DFT results

## tetragonal Pb$_{2}$TaSnO$_{6}$ (lead tantalum tin oxide) (P4/mmm, No. 123)
LAK results
calculated VBM–CBM gap: 0.0 eV

## cubic BaPtP (barium platinum phosphide) (P2$_{1}$3, No. 198), +1.5% uniaxial strain along [111]
PBEsol results
calculated VBM–CBM gap: 0.0 eV
experiment: unstrained BaPtP (P213): band gap 0 eV (a metal, no gap)